Crystal  Case  Method  Calculated E_gap [eV]  lab value
pyrite-type zinc dioxide(0 0 1) surface  4.9 Å slab  HSE12  4.48  ZnO2 (Pa-3): band gap 4.6 eV (nanostructure, optical absorption)